First-principles data

According to PET-OMat-S (machine-learned potential), RuZrN₂ (R3̄m, no. 166) has a min. optical phonon freq. at Γ (imag. as negative) of 73.45 1/cm.
According to PBEsol, PtCa₄O₆ (R3̄c, no. 167) has a mass per unit volume of 5.397 g/cm^3, a nearest-neighbor distance averaged over all atoms of 2.155 Å, a lattice parameter a of 9.279 Å, a unit cell dimension c of 11.18 Å and an average Ca-site bond length (first coordination sphere) of 2.472 Å. As measured, it has a = 9.332, c = 11.264 Å (K4CdCl6 type).
At the PBEsol level, Ti₅HfC₃N₃ (Cm, no. 8) (+1.2% biaxial strain in the (100) plane) shows a density of states N(E) averaged over approximately EF ± 0.4 eV of 0.306 states/eV per atom, a strain-induced change in total energy of 5.645 meV per atom and an avg. in-plane stress (+ = tension) of 7.439 GPa.
According to PBEsol, SnHfSi2O8 (Cmmm) (remark: doubtful: it includes the strain energy of another functional's geometry) has a heat of formation of -2.61 eV per atom.
According to PBEsol, rutile titania has an energy relative to the Pbca phase of 12.90 meV per atom.
According to r2SCAN, Ga₄Fe (Im3̄m, no. 229) (remark: doubtful) has a density of states N(E) averaged over approximately EF ± 0.4 eV of 0.667 states/eV per atom.
At the rev-vdW-DF2 level, MnBr2 (C2/m) (at 4.5 GPa) shows a computed energy band gap of 1.18 eV. Experiment gives MnBr2 (P-3m1) a band gap of 5.1 eV (film, 2 layers, 1.7 K, scanning tunnelling spectroscopy).
At the LDA level, GeSi₃O₈ (C2/m, no. 12) (-1% biaxial strain in the (100) plane) shows a computed Eg (direct) of 4.046 eV.